Within MACE-MPA-0+D3(BJ) (machine-learned potential), Sn3ZrS3Se5 in Cm is found to have an isotropic shear modulus μ (Hill approximation) of 17.97 GPa, a polycrystalline Young's modulus (Hill) of 44.56 GPa and an isotropic Poisson ratio (VRH) of 0.240.

Within BLYP, LaNbVSi2C in P4/mmm, tetragonal (under 15 GPa pressure) is found to have a DOS near E_F (about ±0.4 eV) of 0.553 states/eV per atom.

Ru4Cu in Immm, orthorhombic was studied in PET-OMat-S (machine-learned potential) (remark: without LO-TO splitting), where its maximum zone-center phonon frequency (no LO-TO splitting) equals 237 cm-1.

Within revTPSS, Ca3Al3Si2NbO14 in P321 is found to have a cell volume per atom of 12 Å3/atom.

Within rev-vdW-DF2, ZnHg3P8 in C2/m, monoclinic (-0.75% biaxial strain parallel to (100)) is found to have a DOS near E_F (about ±0.4 eV) of 0.189 states/eV per atom.

Within DFT-LDA, SrP in P63/mmc, hexagonal (wurtzite input cell) (remark: doubtful: it includes the strain energy of another functional's geometry) is found to have a ΔE (vs. C2/m phase) of 443.1 meV atom⁻¹.

MgSc2Se4 in P-42m was studied in TPSSh, where its theoretical lowest direct band-gap energy E_dir equals 3.029 eV. Experimentally, MgSc2Se4 (Fd-3m) has a band gap of 2.3 eV (powder, optical absorption).

Within DFT (PBEsol), V3SnO8 in P2, monoclinic (+1.5% biaxial strain parallel to (100)) is found to have a cell volume per atom of 10 Å3/atom.

VMo2Si3C6 in P3m1, trigonal was studied in hybrid DFT (HSE06) (remark: doubtful: the average over energy may be far from the value at the Fermi level itself, and can even change the other way), where its DOS near E_F (about ±0.4 eV) equals 0.281 states/eV per atom.

Within hybrid DFT (HSE06), NpSbTe in P4/nmm, tetragonal is found to have a net spin moment of 1.3 μB/atom.

Within MACE-MPA-0 (machine-learned potential), La3Mg5ScGa6 in F222, orthorhombic is found to have an incompressibility of 57 GPa.

Fe3Co2Pt in P-3m1, trigonal was studied in MACE-MPA-0 (machine-learned potential), where its isotropic shear modulus μ (Hill approximation) equals 64.78 GPa, its polycrystalline Young's modulus (Hill) equals 176.4 GPa, its C11 equals 347.2 GPa, its C12 equals 159.1 GPa, its C13 equals 124.9 GPa and its C33 equals 395.9 GPa.

cubic LaNiO3 was studied in LAK (remark: doubtful: it includes the strain energy of another functional's geometry), where its formation energy equals -2.5 eV per atom.

RaN2 in C2/c, monoclinic (+0.75% biaxial strain parallel to (010)) was studied in DFT (r2SCAN), where its lattice parameter a equals 7.408 Å, its b-axis length equals 4.491 Å, its c lattice constant equals 7.595 Å, its D_calc equals 6.914 g/cm³, its mean nearest-neighbour distance equals 1.733 Å and its shortest Ra–neighbor distance in the first coordination shell equals 2.740 Å.

Within PET-MAD-S 1.6 (machine-learned potential), Ir8Te5S7 in P1, triclinic (+2.4% biaxial strain parallel to (001)) is found to have a cell volume per atom of 20 Å3/atom.

Hf5Pd in Cmmm, orthorhombic (+0.5% uniaxial deformation along [100]) was studied in DFT (r2SCAN), where its DOS near E_F (about ±0.2 eV) equals 1.113 states/eV per atom, its total energy per atom referenced to zero strain equals 0.264 meV atom⁻¹ and its uniaxial stress σ (positive in tension) equals 0.683 GPa.

D03 Fe3Ge was studied in DFT (PBEsol), where its net spin moment equals 1.3 μB/atom. Experiment gives it a saturation moment per atom of 1.323 μB (saturation magnetisation).

VPtGe in P21/m, monoclinic was studied in r2SCAN+SOC, where its formation energy equals -0.4 eV per atom.

Within hybrid DFT (HSE06), NaHoO2 in R-3m, rhombohedral is found to have a net spin moment of 1.0 μB/atom.

BaMgZn2 in R3m, rhombohedral (+2% uniaxial deformation along [0001]) was studied in DFT-LDA, where its cell volume per atom equals 26 Å3/atom.

Within PET-MAD-S 1.6 (machine-learned potential), MoSi2-type Cr2Al (+1% uniaxial deformation along [100]) is found to have a cell volume per atom of 12 Å3/atom.

Ba2Cu2BiSb in P-4m2 was studied in r2SCAN+SOC, where its theoretical bandgap energy equals 0.0 eV.

Within DFT (r2SCAN), Pb3CdS3Se in R3m is found to have a formation energy of -0.7 eV per atom.

Within DFT (PBEsol), GaSe in F-43m is found to have a formation energy of -0.2 eV per atom. In the lab, GaSe (phase not stated) shows a formation enthalpy of -158.99 kJ/mol, or -0.82391 eV/atom (298 K).